| compound | symmetry | case | functional | remark | result | measured |
|---|---|---|---|---|---|---|
| TaNbN | P3m1 | - | PET-OMat-S (machine-learned potential) | - | cell volume per atom 14 A^3/atom | - |
| AlBP2 | P3m1 | - | RPBE | - | average electron effective mass 0.30 mₑ | - |
| TiWC | P3m1 | - | LDA | - | resistivity–mean free path product in the basal plane 48.93 10⁻¹⁶ Ω m²; product of resistivity and electron mean free path along the c direction 35.01 10⁻¹⁶ Ω m² | - |
| infinite-layer CaCuO2 | - | at 20 gigapascals | r²SCAN | - | frequency of the lowest Γ-point optical mode (negative values denote imaginary frequencies) 172.2 1/cm | - |
| ZnO | - | +2.25% biaxial strain parallel to (0001) | PET-OMat-S+D3(BJ) (machine-learned potential) | - | cell volume per atom 12 A^3/atom | unstrained ZnO (P63mc): volume 11.80 Å³/atom (diffraction) |
| WTaN2 | P3m1 | same cell size and shape as WMoN2 | PBEsol | - | N(E) within ~0.2 eV of EF 0.758 states/eV per atom; mean carrier speed at the Fermi energy 2.702 10⁵ m/s; direction-averaged Drude plasma frequency 4.123 eV; bare in-plane plasma frequency ωp,ab 4.357 eV; intraband plasma energy for polarisation parallel to the c axis 3.609 eV; bulk resistivity × MFP, directional mean 9.590 10⁻¹⁶ Ω m² | - |
| WAs | I41md | - | PBEsol | - | N(E) within ~0.2 eV of EF 0.634 states/eV per atom; mean carrier speed at the Fermi energy 4.093 10⁵ m/s; Hill shear modulus 87.26 GPa; isotropic Young's modulus in the Voigt–Reuss–Hill (VRH) scheme 231.5 GPa; second-order elastic constant C11 335.1 GPa; second-order elastic constant C12 196.4 GPa | - |
| SnAs | I4mm | - | PBEsol | - | density 6.640 g cm⁻³; average nearest-neighbor distance ⟨dNN⟩ 2.704 Å; cell parameter a 3.955 Å; cell parameter along the c axis 6.193 Å; average distance from the As site to its 5 nearest neighbors 2.800 Å | - |
| TiTaWAl5 | P4/mmm | - | PET-OMAD-S (machine-learned potential) | - | Hill shear modulus 70.41 GPa; isotropic Young's modulus in the Voigt–Reuss–Hill (VRH) scheme 179.2 GPa; second-order elastic constant C11 191.3 GPa; second-order elastic constant C12 134.9 GPa; second-order elastic constant C13 84.06 GPa; second-order elastic constant C33 196.3 GPa | - |
| L12 TiPd3 | - | same cell size and shape as TiZn3 | PBE | doubtful | N(E) within ~0.2 eV of EF 0.355 states/eV per atom | - |
| Cu3InGa2O6 | C2/m | - | PBEsol | - | cell volume per atom 12 A^3/atom | - |
| LaVO4 | I41/amd | on the lattice of LuVO4 | PBEsol | - | computed min. direct gap 3.268 eV | - |
| LiI | Fm-3m | uniaxial strain ∥ [001]: +2% | PBEsol | - | E_strain 1.038 meV/atom; tension-positive uniaxial stress 0.676 GPa | - |
| ScF3 | Pm-3m | - | r²SCAN | - | cell volume per atom 17 A^3/atom | volume 16.15 Å³/atom (300 K, diffraction) |
| RhAl | P63/mmc | - | PBEsol | - | density 7.828 g cm⁻³; average nearest-neighbor distance ⟨dNN⟩ 2.559 Å; cell parameter a 2.848 Å; cell parameter along the c axis 7.843 Å; average distance from the Rh site to its 12 nearest neighbors 2.704 Å | RhAl (Pm-3m): density 8.1 g/cm³ (X-ray) |
| cubic SrF2 | Fm-3m | - | PBE | - | cell volume per atom 17 A^3/atom | volume 16.26 Å³/atom (diffraction) |